We ran B3LYP on rhombohedral B₄C (based on the r2SCAN crystal structure) and found that its calculated E_gap is 3.00 eV. Experiment gives it a band gap of 2.09 eV (optical measurements). When CsCu2I3 (Cmcm) (on the r2SCAN+rVV10 structure) is calculated with HSE06 hybrid DFT, the calculated E_gap is 3.20 eV. We ran HSE06+D3 on K2EuSiSe5 (P21/c) and found that its calculated E_gap is 2.20 eV. In experiments on K2EuSiSe5 (P21/c), the band gap is 2.0 eV (monoclinic). We ran G0W0 from r2SCAN on In(OH)₃ (R3̄) (based on the r2SCAN crystal structure) and found that its calculated E_gap is 5.63 eV. Experimentally, In(OH)3 (Im-3) has a band gap of 5.17 eV. We ran vdW-DF-cx on chalcopyrite AgAlTe₂ and found that its calculated E_gap is 1.12 eV. As measured, it has a band gap of 2.27 eV (chalcopyrite, 300 K). We ran r2SCAN0 on Na₆Si₃OS₈ (P2₁/c) and found that its calculated E_gap is 5.68 eV. As measured, Na6Si3OS8 (monoclinic) has a band gap of 3.57 eV. We ran B3LYP on BaLa₂In₂S₇ (Pbam) (based on the r2SCAN crystal structure) and found that its calculated E_gap is 2.59 eV. When Tm₂ZnS₄ (Pnma) is calculated with HSE06 hybrid DFT (remark: 4f levels left out), the calculated E_gap is 3.38 eV. When it is measured, the band gap is 3.6 eV (olivine type). We ran PBE0 on Ag₂MoI₄O₁₄ (C2/c) (based on the r2SCAN crystal structure) and found that its calculated E_gap is 3.94 eV. We ran PBE0 on PbCuAsS₃ (Pmn2₁) (based on the r2SCAN crystal structure) and found that its calculated E_gap is 2.38 eV. In the lab, it shows a band gap of 1.33 eV (295 K). We ran PBE0 on PdSe (P4₂/mbc) (based on the r2SCAN crystal structure) and found that its calculated E_gap is 1.48 eV. In the lab, PdSe (B34, P42/m) shows a band gap of 0.2 eV (polycrystal, thermal gap, n-type). We ran TASK on Ba₂GaSe₄ (P2₁/c) (structure from r2SCAN with the rVV10 vdW correction) and found that its calculated E_gap is 1.84 eV. Experimentally, it has a band gap of 1.63 eV (UV/vis/NIR diffuse reflectance).